monoclinic CrPtNi<sub>3</sub> intermetallic (C2/m, No. 12), (1 0 0) surface, 12.7 Å film by PBEsol → computed band gap 0.0 eV
YZn2Ge2 (Cmcm), (001) surface, 7.9 Å film by r2SCAN+SOC → computed band gap 0.0 eV
tetragonal Ni<sub>8</sub>Cu intermetallic (I4/mmm, No. 139), (1 1 0) surface, 5.2 Å film by r2SCAN → computed band gap 0.0 eV
tetragonal Ba<sub>2</sub>MgAu intermetallic (P4/mmm, No. 123) by HSE06 → computed band gap 0.0 eV
orthorhombic YNiGa<sub>2</sub> intermetallic (Cmcm, No. 63), (0 0 1) surface, 6.6 Å film by r2SCAN → computed band gap 0.0 eV
tetragonal Sn<sub>3</sub>AsTe<sub>2</sub> (I4/mmm, No. 139), (1 1 0) surface, 9.1 Å film by HSE06 → computed band gap 0.0 eV
tetragonal Sr<sub>2</sub>TiO<sub>3</sub>F<sub>2</sub> (P4/nmm, No. 129), (1 0 0) surface, 5.6 Å film by HSE12s → computed band gap 4.8 eV; vs observed: bulk Sr2TiO3F2 (P4/nmm): band gap 3.36 eV (powder, 295 K, diffuse reflectance)
monoclinic zirconium tin sulfide ZrSnS<sub>4</sub> (P2<sub>1</sub>/m, No. 11), 2D sheet, 1 layer by HSE06+D3 → computed band gap 2.2 eV
Nb8Ru, (101) film, about 9 Å thick ({310} on the underlying cubic axes) by HSEsol → computed band gap 0.0 eV
tetragonal Sc<sub>2</sub>GaSn<sub>3</sub> intermetallic (I4<sub>1</sub>/amd, No. 141), (0 0 1) surface, 7.5 Å film by HSE06 → computed band gap 0.0 eV
tetragonal MgLaY intermetallic (I4mm, No. 107), (1 0 0) surface, 9.4 Å film by HSE06 → computed band gap 0.0 eV
orthorhombic tantalum vanadium tungsten silicide TaVWSi<sub>6</sub> (Fmm2, No. 42) by PBEsol → computed band gap 0.0 eV
monoclinic Y<sub>6</sub>CuSe<sub>3</sub>S<sub>2</sub> (C2/m, No. 12), (0 1 0) surface, 11.9 Å film by HISS → computed band gap 0.0 eV
tetragonal Sc<sub>3</sub>Zn<sub>2</sub>In intermetallic (P4/mmm, No. 123), (1 1 0) surface, 11.7 Å film by r2SCAN → computed band gap 0.0 eV
LaYBC2 (I4mm), (100) surface, 11.2 Å film by HSE06 → computed band gap 0.0 eV
hexagonal strontium telluride SrTe (P6<sub>3</sub>/mmc, No. 194), (10-10) surface, 11.9 Å film by evGW0@PBEsol → computed band gap 3.6 eV; vs observed: bulk SrTe (Fm-3m): smallest direct gap 3.6 eV (optical spectroscopy)
thorutite (ThTi<sub>2</sub>O<sub>6</sub>) by r2SCAN → computed band gap 3.4 eV
orthorhombic V<sub>3</sub>W intermetallic (Cmcm, No. 63), (0 0 1) surface, 6.4 Å film by r2SCAN → computed band gap 0.0 eV
tetragonal Sc<sub>3</sub>HfCu<sub>2</sub> intermetallic (P4/mmm, No. 123) by HSE06 → computed band gap 0.0 eV
tetragonal PdCu<sub>2</sub> intermetallic (I4/mmm, No. 139) by TM → computed band gap 0.0 eV
orthorhombic HfAgAu<sub>3</sub> intermetallic (Amm2, No. 38) by HSE06 → computed band gap 0.0 eV
Mg2TaN3 (C2/m), (010) surface, 9.2 Å film by optPBE-vdW → computed band gap 0.5 eV
tetragonal NiAsO<sub>4</sub> (I4<sub>1</sub>md, No. 109), (1 0 0) surface, 9.3 Å film by r2SCAN+rVV10 → computed band gap 0.0 eV
orthorhombic Mg<sub>2</sub>CdY<sub>3</sub>Cu<sub>3</sub> intermetallic (Amm2, No. 38) by HSE06 → computed band gap 0.0 eV